First-principles data

Experiment gives BaS2 (C2/c) a volume of 29.04 Å³/atom (diffraction). PET-OMAD-S+D3(BJ) (machine-learned potential) gives BaS2 (space group C2/c) a V/N of 27.2 A^3/atom.
PBEsol gives rhombohedral Sc3La2 (space group R-3m) a V/N of 27.2 A^3/atom.
MACE-MPA-0+D3(BJ) (machine-learned potential) predicts that Sr2CuGaO3S (space group P4/nmm) has a V/N of 14.7 A^3/atom.
PBEsol predicts that Rb2KOCl (space group Cmcm) has a V/N of 28.4 A^3/atom.
r2SCAN gives rhombohedral VTiC (space group R3m) a V/N of 12.0 A^3/atom.
PET-OMat-S (machine-learned potential) predicts that orthorhombic GaHgZnV (space group Pmmm) has a V/N of 16.3 A^3/atom.
PBEsol gives tetragonal ZnAgTi4 (space group P4/mmm) a V/N of 16.1 A^3/atom.
PBEsol predicts that orthorhombic Cu3Hg3AgPt (space group Pmmm) has a V/N of 15.8 A^3/atom.
In experiments on Sn2V (Fddd), the volume is 20.24 Å³/atom (diffraction). PBEsol predicts that hexagonal Sn2V (space group P6_222) has a V/N of 19.1 A^3/atom.
PBEsol gives orthorhombic Pd15NbHf2Si3 (space group Cmmm) a V/N of 15.2 A^3/atom.
PBEsol gives cubic In4Au3PdZr4Mg4 (space group P-43m) a V/N of 19.6 A^3/atom.
r2SCAN gives hexagonal Zr4GeC2As (space group P-6m2) a V/N of 16.5 A^3/atom.